DFT results

Calculations on TaNbW2C2 (P3m1) with MACE-MPA-0 (machine-learned potential) yield a single-crystal elastic constant C44 of 66.19 GPa, a ν_VRH of 0.354, a longitudinal sound speed in the polycrystalline material of 5.301 km/s, a vt (polycrystal) of 2.519 km/s and a ΘD (elastic) of 357.9 K.
With PET-OMat-S (machine-learned potential), we obtain for Ba4 Lu1 O10 Y3 (Cm) (-3% (010) biaxial strain, out-of-plane dimension fixed) an energy relative to the unstrained structure of 22.48 meV per atom and an average in-plane normal stress (+ tensile, − compressive) of -6.853 GPa.
Calculations on Al1 As2 Bi3 Ga4 (Imm2) with hybrid DFT (HSE06) yield an average volume per atom of 28.1 Å3/atom.
With TM, we obtain for C1 Zn2 (P63/mmc) an average volume per atom of 13.7 Å3/atom.
With DFT (r2SCAN), we obtain for MgZn2O3 (P-4m2) (remark: without LO-TO splitting) a highest phonon wavenumber at q = 0 (without LO–TO splitting) of 640 cm-1.
Calculations on Ga1 In1 P2 (Pmn21) with PET-MAD-S 1.6 (machine-learned potential) yield a mean phonon thermal conductivity κph at a temperature of 300 K of 40.65 W/m-K and a mean κ_lat of the monoisotopic crystal at T = 300 K of 41.52 W/m-K.
Calculations on Mn1 Se1 Te1 (P3m1) with mBEEF yield a magnetization M of 1.02 μB/atom.
Calculations on Al1 Pd2 Ta1 (P4/mmm) (-1% (001) biaxial strain) with PET-OMat-S (machine-learned potential) (remark: without LO-TO splitting) yield a highest phonon wavenumber at q = 0 (without LO–TO splitting) of 283 cm-1.
With DD-r2SCANH, we obtain for S1 Zn1 (P3m1) (-1.5% (10-10) biaxial strain, out-of-plane dimension fixed) a calculated minimum direct band gap of 4.042 eV. In experiments on unstrained S1 Zn1 (zincblende, F-43m), the band gap is 3.54 eV (300 K, direct).
With PET-OMAD-S+D3(BJ) (machine-learned potential), we obtain for 3R-WS2 (R3m) (+4.5% shear strain between [1-100] and [11-20]) a lowest Γ-point phonon frequency excluding acoustic modes (imaginary reported as negative) of 290.1 cm-1, a mean phonon thermal conductivity κph at a temperature of 300 K of 114.9 W/m-K, a κph(300 K) perpendicular to the c axis of 169.2 W/m-K, a lattice thermal conductivity κL along c at 300 K of 6.253 W/m-K and a mean κ_lat of the monoisotopic crystal at T = 300 K of 144.9 W/m-K. When unstrained WS2 (P63/mmc) is measured, the thermal conductivity is 53 W/(m K) (bilayer), the thermal conductivity is 124 W/(m K) (in the basal plane, 295 K) and the thermal conductivity is 1.7 W/(m K) (along c, 295 K).
Calculations on Ag1 Ba2 Cu3 O4 (C2/m) with r2SCANh yield a calculated VBM–CBM gap of 2.64 eV.
With hybrid DFT (HSE06), we obtain for Cd5 Hg1 S3 Se3 (P3m1) a calculated VBM–CBM gap of 1.21 eV.
Calculations on In6 P1 Sb5 (C222) with DFT (r2SCAN) (remark: without LO-TO splitting) yield a highest phonon wavenumber at q = 0 (without LO–TO splitting) of 285 cm-1.
With SevenNet-0 (machine-learned potential), we obtain for Ca1 O6 Pb1 Sr1 Zr1 (R3) a VRH shear modulus G of 53.93 GPa, a VRH-averaged elastic modulus E of 140.0 GPa, a single-crystal elastic constant C11 of 213.3 GPa, a single-crystal elastic constant C12 of 102.5 GPa, a single-crystal elastic constant C13 of 74.42 GPa and a single-crystal elastic constant C33 of 142.2 GPa.
With OFR2, we obtain for Ir2 Nb3 Ti3 (R32) a near-Fermi-level density of states (DOS, window half-width ≈ 0.2 eV) of 0.756 states/eV per atom.
With r2SCAN+D3(BJ), we obtain for 1T-HfSe2 (P-3m1) (+1% strain applied along the [0001] axis) (remark: without LO-TO splitting) a highest phonon wavenumber at q = 0 (without LO–TO splitting) of 223 cm-1.
Calculations on Ge1 Si3 (Fm-3m) (using the Ga3Ge cell parameters) with DFT (r2SCAN) yield an average nearest-neighbor distance of 2.886 angstrom and a mean Si-site bond distance (CN = 8) of 2.886 angstrom.
Calculations on Br1 I2 Li2 Na1 (I4/mmm) with r2SCANh yield a calculated VBM–CBM gap of 5.35 eV.
With DFT (r2SCAN), we obtain for Al1 Lu1 Mg1 O4 (Imma) (+2% strain applied along the [010] axis) an average volume per atom of 11.6 Å3/atom.
Calculations on As4 Ga4 In1 P1 (Imm2) with DFT-PBEsol yield an electron band mass of 0.03 mₑ.
Calculations on Be1 Pb1 Te3 Zn1 (Cc) with SevenNet-l3i5 (machine-learned potential) yield a VRH shear modulus G of 8.35 GPa, a VRH-averaged elastic modulus E of 23.10 GPa, a ν_VRH of 0.383, a longitudinal sound speed in the polycrystalline material of 2.746 km/s, a vt (polycrystal) of 1.196 km/s and a ΘD (elastic) of 127.4 K.
Calculations on C1 N1 V2 W2 (I-4m2) with DFT-PBEsol (remark: without LO-TO splitting) yield a highest phonon wavenumber at q = 0 (without LO–TO splitting) of 738 cm-1.
With PBE0, we obtain for Ba2GdSbO6 double perovskite a largest single-site spin moment (m_max) of 6.831 Bohr magnetons.
Calculations on Li2SiSe3 (Cc) with TASK yield a calculated VBM–CBM gap of 3.87 eV.